Co2Pt3Ni3 (Cm, no. 8); PET-OMat-S (machine-learned potential); mean atomic volume 12.9 Å³/atom
HfTi2PdNi3P4 (Pm), on the lattice of HfTi2PdNi3As4; MS-B86bl; theoretical bandgap energy 0.00 eV
MgLi2SnS4 (P-42m, no. 111); HSE06 (remark: doubtful); conduction-band effective mass 0.31 m_e
Ag2MgSnS4 (I-42m, no. 121); LDA (remark: doubtful: it includes the strain energy of another functional's geometry); ΔH_f -0.59 eV/atom
CoCd (P6/mmm, no. 191), ferromagnetic alignment; BLYP; mean atomic volume 19.0 Å³/atom
La3Cu (Imm2, no. 44); BEEF-vdW (remark: doubtful: it includes the strain energy of another functional's geometry); ΔH_f -0.05 eV/atom
LuTaO4 (I41/a, no. 88); PET-OMat-S (machine-learned potential) (remark: without LO-TO splitting); highest-frequency Γ mode without LO–TO splitting 790 cm^-1
TaW3S8 (Imm2, no. 44), at p = 3 GPa; rev-vdW-DF2; mean atomic volume 17.2 Å³/atom
Zn5SeTe4 (I-4m2); r2SCAN; ΔH_f -0.61 eV/atom
Hf3Te4 (C2/m, no. 12), at p = 4.5 GPa; r2SCAN; lattice parameter a 14.74 Å; b-axis lattice constant 3.813 Å; lattice parameter c 7.125 Å; mass density 9.884 g/cm^3; mean distance to the closest neighbouring atom 2.837 Å; average distance from the Hf site to the atoms in its nearest-neighbour shell 3.014 Å
auricupride (AuCu3); rev-vdW-DF2; compression modulus 151 GPa [observed: bulk modulus 152 GPa]
Co3AgCu3 (I4mm, no. 107); r2SCAN; density of electronic states g(E) within roughly 0.2 eV on either side of the Fermi level 0.471 states/eV per atom; spin polarization near E_F -49.02 %; largest on-site spin moment 1.875 μ_B
Hf2PtS6 (P-3m1, no. 164); HSE06+D3(BJ); ΔH_f -1.42 eV/atom
Ti2Ta3Hf3 (Immm); SG4; density of electronic states g(E) within roughly 0.2 eV on either side of the Fermi level 1.800 states/eV per atom
UCo4In (F-43m); PBEsol; density of electronic states g(E) within roughly 0.2 eV on either side of the Fermi level 1.313 states/eV per atom; spin polarization near E_F -37.35 %
NbIrSi (F-43m, no. 216); LDA; conduction-band effective mass 0.18 m_e